Computed values

[r2SCAN+D3(BJ)] Ba2ScAuO6 (Fm-3m): average volume per atom = 14 Å3/atom
[DFT-HSE06] ordered YAs0.25Sb0.75 (Cmmm): average volume per atom = 28 Å3/atom
[mBEEF] fcc Pd, (110) biaxial strain, ε = +0.8%: average volume per atom = 15 Å3/atom; vs lab value: unstrained Pd (Fm-3m): volume 14.75 Å³/atom (diffraction)
[PET-OMAD-S (machine-learned potential)] KC2N2I (C2/m): average volume per atom = 25 Å3/atom
[DFT-PBEsol] SrLa2S2F4 (I4/mmm), +0.5% biaxial strain in the (001) plane: average volume per atom = 18 Å3/atom
[PET-OMat-S (machine-learned potential)] SrPdRhGe2 (I-4m2): average volume per atom = 20 Å3/atom
[r2SCAN+D3(BJ)-ATM+SOC] Ba4Hf3O10 (I4/mmm): average volume per atom = 15 Å3/atom
[MACE-MPA-0 (machine-learned potential)] Ag6Al (C2/m): average volume per atom = 18 Å3/atom
[DFT-PBEsol] Nb6RuIr (Pm-3): average volume per atom = 17 Å3/atom
[DFT-PBEsol] InGa4AlNP5 (Cm): average volume per atom = 19 Å3/atom
[DFT-r2SCAN] NiAuTe (P4/nmm): average volume per atom = 19 Å3/atom
[DFT-PBEsol] TiAg3 (P6_3/mmc): average volume per atom = 17 Å3/atom
[r2SCAN+SOC] SrCaAu2Zn (Imm2), under uniaxial strain of +1% in the [001] direction: average volume per atom = 24 Å3/atom
[GFN1-xTB (tight binding)] rutile RuO2: average volume per atom = 11 Å3/atom; vs lab value: volume 10.46 Å³/atom (diffraction)
[PET-MAD-S 1.6 (machine-learned potential)] cubic InN: average volume per atom = 16 Å3/atom; vs lab value: InN (P63mc): volume 15.39 Å³/atom (diffraction)
[r2SCAN0] Ga7P2As2Sb3 (R3m): average volume per atom = 24 Å3/atom
[PET-OMat-S (machine-learned potential)] TiNb3Ru (R3m): average volume per atom = 17 Å3/atom
[HSE12s+SOC] La3FeBi (R3m), (0001) biaxial strain, ε = +2%: average volume per atom = 30 Å3/atom
[DFT-r2SCAN] ZrNi2As2 (I4/mmm): average volume per atom = 15 Å3/atom
[DFT-PBEsol] B2NP (I-42d), at 6 GPa: average volume per atom = 8 Å3/atom
[DFT-r2SCAN] SrLaAuGa (F-43m): average volume per atom = 27 Å3/atom
[DFT-r2SCAN] BaSi2 (P6/mmm), +0.5% uniaxial strain along [11-20]: average volume per atom = 25 Å3/atom; vs lab value: unstrained BaSi2 (P6/mmm): volume 26.87 Å³/atom (diffraction)
[mBEEF] InAl4P2Sb3 (R3m), pressurized to 4 GPa: average volume per atom = 25 Å3/atom
[DFT-PBEsol] Cd2Sn2AsSb3 (C2), under uniaxial strain of -1.5% in the [100] direction: average volume per atom = 32 Å3/atom
[PET-OMat-S (machine-learned potential)] Mg3Sc3Au2 (P-62m): average volume per atom = 22 Å3/atom
[DFT-PBEsol] RbCO3 (R-3c): average volume per atom = 20 Å3/atom; vs lab value: RbCO3 (P21/c): volume 15.37 Å³/atom (diffraction)
[vdW-DF-cx] KNa2H2F (Amm2): average volume per atom = 17 Å3/atom
[MACE-MPA-0 (machine-learned potential)] B11 TiAg, under uniaxial strain of +0.8% in the [110] direction: average volume per atom = 18 Å3/atom; vs lab value: unstrained TiAg (P4/mmm): volume 17.17 Å³/atom (diffraction)
[DFT-r2SCAN] K2LiAs (R3m) (remark: doubtful: two programs disagree under PBEsol): average volume per atom = 29 Å3/atom
[DFT-PBEsol] HfTe (P-6m2) (remark: doubtful: two programs disagree under PBEsol): average volume per atom = 23 Å3/atom
[SOGGA] K2SrLa3Ca6 (I4mm): average volume per atom = 44 Å3/atom
[SevenNet-l3i5 (machine-learned potential)] Ti2WNi (P4/mmm): average volume per atom = 15 Å3/atom